LiAu5 in F-43m; r²SCAN; calculated density: 14.50 g cm⁻³; mean nearest-neighbour (NN) spacing: 2.874 Å; lattice parameter along the a axis: 7.688 Å; average of the 16 shortest interatomic distances from the Li site: 3.223 Å
hcp Mg in P63/mmc; GGA-PBEsol; calculated density: 1.796 g cm⁻³; mean nearest-neighbour (NN) spacing: 3.148 Å; lattice parameter along the a axis: 3.188 Å; c-axis lattice parameter: 5.106 Å; average of the 12 shortest interatomic distances from the Mg site: 3.168 Å [observed: density 1.74 g/cm³ (HCP, 298 K), a = 3.21 Å (hex)]
zinc-blende ZnS, +3% equibiaxial strain in (001); GGA-PBEsol; calculated density: 4.119 g cm⁻³; mean nearest-neighbour (NN) spacing: 2.339 Å; shortest S–X distance (X in the first shell): 2.339 Å; longest S bond length in the first coordination shell: 2.339 Å; lattice strain Δd/d0 of the (001) planes: -3.745 % [observed: unstrained ZnS (sphalerite, F-43m): density 4.1 g/cm³]
cubic Laves phase SrPd2; r²SCAN; calculated density: 8.231 g cm⁻³; mean nearest-neighbour (NN) spacing: 2.937 Å; lattice parameter along the a axis: 7.856 Å; average of the 6 shortest interatomic distances from the Pd site: 2.778 Å [observed: density 8.474 g/cm³ (Cu2Mg type (C15)), a = 7.826 Å (powder)]
chalcopyrite AgGaS2 in I-42d; GGA-PBEsol; calculated density: 4.796 g cm⁻³; mean nearest-neighbour (NN) spacing: 2.340 Å; lattice parameter along the a axis: 5.650 Å; average of the 4 shortest interatomic distances from the S site: 2.394 Å [observed: density 4.72 g/cm³ (chalcopyrite, X-ray), a = 5.757 Å]
Ti3W3Al2 in R32; GGA-PBEsol; calculated density: 10.05 g cm⁻³; mean nearest-neighbour (NN) spacing: 2.553 Å; lattice parameter along the a axis: 7.086 Å; c-axis lattice parameter: 8.536 Å; average of the 14 shortest interatomic distances from the Ti site: 2.906 Å
Y4P3S in Pm-3m; GGA-PBEsol; calculated density: 4.627 g cm⁻³; mean nearest-neighbour (NN) spacing: 2.783 Å; lattice parameter along the a axis: 5.567 Å; mean separation ⟨d⟩ between sulfur and its 6 closest neighbors: 2.783 Å; mean separation ⟨d⟩ between phosphorus and its 6 closest neighbors: 2.783 Å
RuIrSi2 in P4/mmm; r²SCAN; calculated density: 11.28 g cm⁻³; mean nearest-neighbour (NN) spacing: 2.551 Å; lattice parameter along the a axis: 2.992 Å; c-axis lattice parameter: 5.743 Å; average of the 8 shortest interatomic distances from the Ir site: 2.569 Å
antiperovskite Sr3NSb in Pm-3m; GGA-PBEsol; calculated density: 4.867 g cm⁻³; mean nearest-neighbour (NN) spacing: 2.784 Å; lattice parameter along the a axis: 5.143 Å; mean separation ⟨d⟩ between strontium and its 2 closest neighbors: 2.571 Å [observed: a = 5.173 Å (cubic antiperovskite)]
MgCdO2 in P4/mmm; GGA-PBEsol; calculated density: 6.043 g cm⁻³; mean nearest-neighbour (NN) spacing: 2.262 Å; mean separation ⟨d⟩ between cadmium and its 6 closest neighbors: 2.263 Å; mean separation ⟨d⟩ between magnesium and its 6 closest neighbors: 2.263 Å
AuAl3 in P6_3/mmc; r²SCAN; calculated density: 6.571 g cm⁻³; mean nearest-neighbour (NN) spacing: 2.590 Å; lattice parameter along the a axis: 4.549 Å; c-axis lattice parameter: 7.839 Å; average of the 11 shortest interatomic distances from the Au site: 2.794 Å
half-Heusler TiNiSn; GGA-PBEsol; calculated density: 7.402 g cm⁻³; mean nearest-neighbour (NN) spacing: 2.541 Å; lattice parameter along the a axis: 5.869 Å; average of the 4 shortest interatomic distances from the Ti site: 2.541 Å [observed: density 7.14 g/cm³ (AgAsMg type, powder, X-ray density), a = 5.935 Å (X-ray powder diffraction)]
CaCuSb in P63/mmc; r²SCAN; calculated density: 5.340 g cm⁻³; mean nearest-neighbour (NN) spacing: 2.801 Å; lattice parameter along the a axis: 4.432 Å; c-axis lattice parameter: 8.240 Å; average of the 3 shortest interatomic distances from the Sb site: 2.559 Å [observed: a = 4.451, c = 8.146 Å (diffraction)]
AlBP2 in R3m; GGA-PBEsol; calculated density: 2.615 g cm⁻³; mean nearest-neighbour (NN) spacing: 2.076 Å; lattice parameter along the a axis: 3.505 Å; c-axis lattice parameter: 17.86 Å; average of the 4 shortest interatomic distances from the Al site: 2.290 Å
alpha-Zr; GGA-PBEsol; calculated density: 6.736 g cm⁻³; mean nearest-neighbour (NN) spacing: 3.152 Å; lattice parameter along the a axis: 3.185 Å; c-axis lattice parameter: 5.119 Å; average of the 12 shortest interatomic distances from the Zr site: 3.168 Å [observed: density 6500 kg/m³ (343 K), a = 3.232, c = 5.148 Å (α)]
L21 YPd2In; GGA-PBEsol; calculated density: 9.234 g cm⁻³; mean nearest-neighbour (NN) spacing: 2.898 Å; lattice parameter along the a axis: 6.692 Å; average of the 8 shortest interatomic distances from the Pd site: 2.898 Å
Zr3TaC4 in Pm-3m; GGA-PBEsol; calculated density: 8.541 g cm⁻³; mean nearest-neighbour (NN) spacing: 2.303 Å; lattice parameter along the a axis: 4.606 Å; mean separation ⟨d⟩ between zirconium and its 6 closest neighbors: 2.303 Å; mean separation ⟨d⟩ between tantalum and its 6 closest neighbors: 2.303 Å
2H-AgCoO2 in P6_3/mmc; GGA-PBEsol; calculated density: 7.717 g cm⁻³; mean nearest-neighbour (NN) spacing: 1.948 Å; lattice parameter along the a axis: 2.843 Å; c-axis lattice parameter: 12.22 Å; average of the 6 shortest interatomic distances from the Co site: 1.895 Å
TiN; GGA-PBEsol; calculated density: 5.531 g cm⁻³; mean nearest-neighbour (NN) spacing: 2.102 Å; lattice parameter along the a axis: 4.204 Å; average of the 6 shortest interatomic distances from the Ti site: 2.102 Å [observed: density 5.4 g/cm³ (cubic (fcc)), a = 4.242 Å (X-ray diffraction)]
NbIn3 in Fm-3m; GGA-PBEsol; calculated density: 8.378 g cm⁻³; mean nearest-neighbour (NN) spacing: 3.042 Å; lattice parameter along the a axis: 7.025 Å; mean separation ⟨d⟩ between niobium and its 8 closest neighbors: 3.042 Å; mean separation ⟨d⟩ between indium and its 8 closest neighbors: 3.042 Å
fluorite-type LaH2 in Fm-3m, +1% biaxial strain in the (001) plane; GGA-PBEsol; calculated density: 5.303 g cm⁻³; mean nearest-neighbour (NN) spacing: 2.429 Å; shortest La–X distance (X in the first shell): 2.429 Å; longest La bond length in the first coordination shell: 2.429 Å; lattice strain Δd/d0 of the (001) planes: -1.228 % [observed: unstrained LaH2 (Fm-3m): density 5120 kg/m³, or 5.12 g/cm³]
AlNbCO in P3m1; GGA-PBEsol; calculated density: 4.943 g cm⁻³; mean nearest-neighbour (NN) spacing: 1.949 Å; lattice parameter along the a axis: 3.184 Å; c-axis lattice parameter: 5.661 Å; average of the 4 shortest interatomic distances from the O site: 2.000 Å
MgO in Fm-3m, -1.5% biaxial strain in the (001) plane; GGA-PBEsol; calculated density: 3.645 g cm⁻³; mean nearest-neighbour (NN) spacing: 2.077 Å; shortest O–X distance (X in the first shell): 2.077 Å; longest O bond length in the first coordination shell: 2.129 Å; lattice strain Δd/d0 of the (001) planes: 0.983 % [observed: unstrained MgO (Fm-3m): density 3.58 g/cm³ (Irtran 5)]
3C-SiC in F-43m, +2% uniaxial strain along [001]; GGA-PBEsol; calculated density: 3.190 g cm⁻³; mean nearest-neighbour (NN) spacing: 1.893 Å; shortest Si–X distance (X in the first shell): 1.893 Å; longest Si bond length in the first coordination shell: 1.893 Å; strain averaged over the two transverse directions: -0.495 % [observed: unstrained SiC (β, cubic, F-43m): density 3.21 g/cm³ (theoretical)]